Computed values

triclinic CsH3Se2O6 (space group P1) | r2SCAN+rVV10 | G 14 GPa | Young's modulus E 36 GPa
tetragonal BaTe3 (space group P-42_1m) | DFT-HSE06 | computed Eg 1.52 eV
monoclinic Al2SrSi2O8 (space group C2/c) | DFT-r2SCAN | incompressibility 91 GPa [experiment: bulk modulus 84 GPa (monoclinic feldspar, single crystal, single-crystal XRD in diamond-anvil cell)]
monoclinic AlCdCuTe3 (space group Cm) | a fit to the RPA's screening (on r2SCAN's bands) | inverse screening length μ 1.15 Å⁻¹
perovskite PdLaO3 | DFT-r2SCAN | G 34 GPa | Young's modulus E 95 GPa
hexagonal GaNbScC (space group P-6m2) | DFT-r2SCAN | G 97 GPa | Young's modulus E 236 GPa
PbFCl-type BaIF | DFT-HSE06 | enthalpy of formation -3.08 eV/atom
triclinic ordered AgCd0.5Zn1.5GaS4 (space group P1) | DFT-HSE06 | computed Eg 2.71 eV
Bi3AsS3 (space group P21/m) | DFT-HSE06 (remark: without spin-orbit coupling) | computed Eg 0.74 eV
tetragonal Pt2Ge (space group I4/mmm) | DFT-r2SCAN | incompressibility 198 GPa
orthorhombic WCs2Se4 (space group Pnma) | a photodiode's simulation (drift-diffusion, with HSE06's gap and carriers and r2SCAN+rVV10's spectrum) | bandwidth × quantum efficiency 0.00 GHz
orthorhombic PtLiGe (space group Pnma) | r2SCAN+rVV10 | atomic volume 16.0 Å^3/atom